Simulation summary

According to PBE, double perovskite WZnSr2O6(010) (space group P21/c, no. 14) (5.7 Å thick film) has an E_vac − E_VBM of 5.2 eV.
At the PBEsol level, cubic NbLi3Te4 (space group P-43m, no. 215) shows a volume per atom of 35 Å^3/atom.
At the AM05 level, α-LiAlO2 (space group R-3m) shows a computed VBM–CBM gap of 6.4 eV.
According to LDA, Cd substituting for vanadium (Cd_V) in trigonal VSc2N3 (space group P-3m1, no. 164) (1/4 substitution) has an energy of substitution of 5.2 eV.
At the HSE06@PBE level, a freestanding sheet of monoclinic ordered W0.5Mo0.5SSe (space group Pm, no. 6) (layer number N = 1) shows a computed minimum direct band gap of 2.201 eV. In experiments on W0.5Mo0.5SSe (alloy, P63/mmc), the optical gap is 1.74 eV (nanostructure, UV-Vis absorbance).
According to PET-OMat-S (machine-learned potential), In (space group Im-3m) has a volume per atom of 28 Å^3/atom. In experiments on In (I4/mmm), the volume is 26.14 Å³/atom (diffraction).
At the r²SCAN+D4 level, tetragonal ordered Na0.5Li0.5H (space group P4/mmm, no. 123) shows a volume per atom of 11 Å^3/atom.
At the GFN1-xTB (tight binding) level, rhombohedral ordered Si0.5Ge0.125Sn0.375 (space group R3m, no. 160) shows a bulk modulus K of 64 GPa.
At the PBEsol level, trigonal NiAl2 (space group P-3m1, no. 164) shows a density of states N(E) averaged over approximately EF ± 0.4 eV of 0.439 states/eV per atom.
According to GFN1-xTB (tight binding), a freestanding sheet of ordered NbSe0.75S1.25 (remark: doubtful: the cell and its end members may not have kept one structure) has a ΔE_mix vs. isostructural 2D NbS2 and 2D NbSe2 of -10.73 meV/atom.
At the PET-OMat-S+D3(BJ) (machine-learned potential) level, Al substituting for Ga (Al_Ga) (site 3 of 4) in rhombohedral Ga6As5Sb (space group R3, no. 146) (1/12 substitution) shows an energy of substitution of -0.2 eV.
According to PBEsol, zinc-blende GaN(110) (6.4 Å thick film) has a computed minimum direct band gap of 1.750 eV. Measurements on bulk GaN (zincblende, F-43m) find a band gap of 3.28 eV.
At the PBE level, tetragonal WHfTe8(100) (space group P422, no. 89) (6.5 Å thick film) shows a density of states N(E) averaged over approximately EF ± 0.2 eV of 0.736 states/eV per atom.
According to PBE+D3(BJ), monoclinic SnPbI4 (space group P2/m, no. 10) (remark: without LO-TO splitting) has a highest optical phonon frequency at Γ of 129 cm^-1.
At the PBE+D3 level, 2H-AlP(10-10) (13.4 Å thick film) shows a computed VBM–CBM gap of 1.8 eV. Experimentally, bulk AlP (F-43m) has a band gap of 2.45 eV (300 K).
According to LDA, monoclinic NbCl4 (space group C2/m, no. 12) has a volume per atom of 22 Å^3/atom. Experiment gives NbCl4 (C2/m) a volume of 24.57 Å³/atom (diffraction).
According to PBEsol, hexagonal IrRu(11-20) (space group P-6m2, no. 187) (5.4 Å thick film) has a workfunction of 4.8 eV.
According to PBE, monoclinic LuLa3O6 (space group Cm, no. 8) (remark: doubtful) has a reciprocal of the direction-averaged inverse hole effective mass of 3.284 m_e.
At the HSE06 level, monoclinic ordered InP0.2As0.8 (space group Cm, no. 8) shows a computed maximum bandgap in the neighbourhood of the Fermi energy of 0.547 eV and a computed energy of the lowest unoccupied state relative to the highest occupied state of 0.547 eV.
At the PBEsol level, a neutral vacant Hf site (Va_Hf) in tetragonal ordered Hf0.5Zr0.5N (space group P4/mmm, no. 123) (-0.8% biaxial strain in the (001) plane, 32-atom supercell) shows an average nearest-neighbor outward relaxation at the defect site of 0.067 angstrom and a maximum host-atom displacement Δr_max of 0.087 angstrom.
At the HSE06 level, hexagonal BiNa3(0001) (space group P63/mmc, no. 194) (19.3 Å thick film) shows an electron affinity of 2.7 eV.
At the WC level, a neutral H interstitial in PdTeSe (space group P3m1) (27-atom cell) shows a density of states N(E) averaged over approximately EF ± 0.4 eV of 0.425 states/eV per atom.
According to r²SCAN+rVV10, a freestanding sheet of monoclinic Mo2WS3Se3 (space group Cm, no. 8) (layer number N = 1) (remark: doubtful) has an E_vac − E_VBM of 5.4 eV.
At the HSE06@PBE level, C substituting for N (site 8 of 8) in SnGeSiN4 (space group Pm) (12.5% C) (remark: doubtful) shows a computed maximum bandgap in the neighbourhood of the Fermi energy of 1.839 eV.
According to LDA, Ti2AgIn (space group P4mm) has a volume per atom of 17 Å^3/atom.
At the PBEsol level, monoclinic ordered Sc0.25In0.25Al0.5N (space group P2/m, no. 10) shows a mean nearest-neighbour (NN) distance of aluminum for a coordination number of 6 of 2.082 angstrom.
At the PBEsol level, a neutral vacant As site (Va_As) (site 2 of 2) in hexagonal TiAs (space group P63/mmc, no. 194) (in the arsenic-rich limit, using a cell of 32 atoms) shows a formation energy of 3.6 eV.
At the PBE0+D4 level, a neutral Zn antisite on the S site (Zn_S) (site 5 of 6) in monoclinic ordered Hg0.125Zn0.875S0.75Se0.25 (space group Cm, no. 8) (32-atom simulation cell) shows a computed maximum bandgap in the neighbourhood of the Fermi energy of 1.388 eV and a computed energy of the lowest unoccupied state relative to the highest occupied state of 0.648 eV.
According to r²SCAN, orthorhombic CuAl(001) (space group Pmmn, no. 59) (20.7 Å thick film) (remark: doubtful: it includes the strain energy of another functional's geometry) has a specific surface energy of 1.5 J m-2.
At the optB86b-vdW level, a freestanding sheet of rhombohedral GeBiSbTe4 (space group R3m, no. 160) (number of layers: 2) (remark: doubtful) shows an electron affinity of 4.3 eV.
At the PBE level, a neutral Ta vacancy in ZrTaC2 (space group R-3m) (28-atom cell) shows a density of states N(E) averaged over approximately EF ± 0.4 eV of 0.254 states/eV per atom.
According to LDA, trigonal NiPdSi (space group P31m, no. 157) has a density of states N(E) averaged over approximately EF ± 0.4 eV of 0.234 states/eV per atom.